Simulation summary

GaPO2S2 (space group P1, No. 1), I on the S site (site 1 of 2), 1 out of 12 by PBEsol → substitution energy 1.76 eV
Pb3Ti2SnO9 (space group Pmm2), neutral Ti vacancy, 30-atom cell, from the pure elements by PBEsol → ΔEf 13.11 eV
TiNiSi (space group P-62m, No. 189), Ge on the Si site (next to 3 Ni and 6 Ti), 1 out of 9 by r2SCAN → mean density of states in a window of roughly ±0.4 eV centred on EF 0.601 states/eV per atom
MgCd2SSe2 (space group P3m1), Te substituting for Se (next to 3 Cd and 3 Mg), 1 in 18 by r2SCAN+D3(BJ) → substitution energy 1.02 eV
(110) Ba2Cd surface (space group I4/mmm, No. 139), 17.8 Å thick film by MACE-MPA-0 (machine-learned potential) → surface energy per unit area 0.32 J m⁻²
AuHS (space group Aem2, No. 39), 2D sheet, 3 ML by optB88-vdW → CBM depth below vacuum 2.76 eV
Sc2Au3Ag, (110) film, about 12 Å thick, with Zn for the outermost Ag by r2SCAN → mean density of states in a window of roughly ±0.2 eV centred on EF 0.478 states/eV per atom
Ba5Pd2Sn (space group Fmmm, No. 69), neutral Pd vacancy (site 2 of 2), periodic cell with 32 atoms by PBEsol (remark: doubtful: the moment doesn't fit the electron count, so bands are partly filled on this k-mesh) → total spin moment ms of the cell 0.867 μ_B, highest spin moment of any atom 0.022 μ_B
Mo6PtAg (space group Pm-3, No. 200), neutral Pt vacancy, periodic cell with 32 atoms by OFR2 → mean density of states in a window of roughly ±0.4 eV centred on EF 0.913 states/eV per atom
Ta5NbC6 (space group P-3m1, No. 164), neutral C vacancy (site 2 of 3), 48-atom supercell, referenced to the pure elements by r2SCAN-L (remark: doubtful: it includes the strain energy of another functional's geometry) → ΔEf 0.81 eV
theta-aluminum oxide (space group C2/m, No. 12) by evGW@r2SCAN → theoretical largest eigenvalue gap in the neighborhood of the Fermi level 8.556 eV, theoretical energy of the lowest unoccupied state relative to the highest occupied state 8.556 eV; vs expt.: band gap = 7.4 eV (θ)
VCo7 (space group Fm-3m, No. 225), Ta on the vanadium site, 1 out of 4 by r2SCAN (remark: doubtful) → mean density of states in a window of roughly ±0.4 eV centred on EF 0.804 states/eV per atom, near-EF spin polarization -67.65 %, total spin moment ms of the cell 38.53 μ_B, highest spin moment of any atom 2.062 μ_B
Hf2ZrTiSe8 (space group C2/m) by r2SCAN+D3(BJ) (remark: doubtful) → effective mass of electrons 0.53 m₀
Fe2CoPd9 (space group P4/mmm, No. 123), Ni on the Co site, 1 out of 4 by PBEsol → mean density of states in a window of roughly ±0.4 eV centred on EF 1.136 states/eV per atom, near-EF spin polarization -49.25 %, total spin moment ms of the cell 44.16 μ_B, highest spin moment of any atom 3.293 μ_B
Cs3KAg2Sb2 (space group Pm, No. 6) by MACE-MPA-0 (machine-learned potential) → ΔEf -0.39 eV per atom
chalcopyrite AgAlSe2 (space group I-42d), Li substituting for Ag, 1 in 8 by PBEsol → theoretical largest eigenvalue gap in the neighborhood of the Fermi level 1.262 eV, theoretical energy of the lowest unoccupied state relative to the highest occupied state 1.262 eV; vs expt.: undoped AgAlSe2 (I-42d): band gap = 2.55 eV
Fe3Ge (space group Pm-3m), Ru substituting for Ge, 1 in 8 by r2SCAN+rVV10 → mean density of states in a window of roughly ±0.4 eV centred on EF 0.567 states/eV per atom, near-EF spin polarization -18.26 %, highest spin moment of any atom 2.734 μ_B
TiCu2Al (space group P63/mmc) by EAM (force field) → Hill shear modulus 18.91 GPa, VRH Young's modulus 52.48 GPa, elastic stiffness coefficient c11 109.3 GPa, elastic stiffness coefficient c12 85.78 GPa, elastic stiffness coefficient c13 45.80 GPa, elastic stiffness coefficient c33 129.0 GPa
FeCo2B, slab model of the (010) surface, around 10 angstroms thick, outermost cobalt swapped out for nickel by HSEsol → theoretical energy band gap 0.00 eV
(100) PtCu3Zn surface (space group C2/m, No. 12), 8.2 Å thick film by HSEsol → theoretical energy band gap 0.00 eV
Bi2OS2 (space group Cmc2_1, No. 36) by TASK → onset energy of strong light absorption (abs. coeff. 10/μm) 3.047 eV, reflectivity at 589 nm 27.32 %, real refractive index (589 nm) 3.190, absorption index k at 589 nm 0.000, real refractive index (193 nm) 1.286, absorption index k at 193 nm 2.151
cubic KTO, S on the O site, 8.33% S doping by DD-r2SCANH → theoretical largest eigenvalue gap in the neighborhood of the Fermi level 3.768 eV, theoretical energy of the lowest unoccupied state relative to the highest occupied state 3.768 eV; vs expt.: KTaO3 (Pm-3m): band gap = 3.5 eV (n-type)
PtTeSe4, Li on the Pt site in a sheet, 12.5% Li doping by vdW-DF3-opt2 → workfunction 5.44 eV
HfMoSi (space group P-62m, No. 189) by BEEF-vdW → theoretical energy band gap 0.00 eV
La4N2O (space group R-3m, No. 166) by MACE-MPA-0 (machine-learned potential) → cell volume per atom 21.0 Å^3/atom
Ga6AlN7 (space group I-4m2), C substituting for N (site 2 of 4), 14.3% C by LDA (remark: doubtful) → total spin moment ms of the cell 0.429 μ_B, highest spin moment of any atom 0.228 μ_B
MgScAu4Al2 (space group R-3m, No. 166), neutral Au vacancy (next to 4 Al, 6 Au, 3 Mg and 1 Sc), 32-atom supercell, referenced to the pure elements by LDA (remark: doubtful: it includes the strain energy of another functional's geometry) → ΔEf 1.15 eV
GeCu2O4 (space group C2/c, No. 15), Sn on the Ge site, 1 out of 4 by PET-OMat-S (machine-learned potential) → substitution energy 0.64 eV
TaWAu, slab model of the (100) surface, around 8 angstroms thick, outermost gold swapped out for copper by r2SCAN → workfunction 4.12 eV
Ti3NTe (space group Cmcm, No. 63), Bi on the Ti site (site 2 of 2), 1 out of 18 by MS0 → mean density of states in a window of roughly ±0.4 eV centred on EF 0.596 states/eV per atom
(100) Sc3AsTe surface (space group P2_1/m, No. 11), 19.2 Å thick film by r2SCAN → workfunction 2.69 eV
Fr2SnI4 (space group I4/mmm, No. 139) by HSE12s → theoretical lowest direct band-gap energy E_dir 1.331 eV, directionally averaged hole effective mass (harmonic mean) 0.149 m₀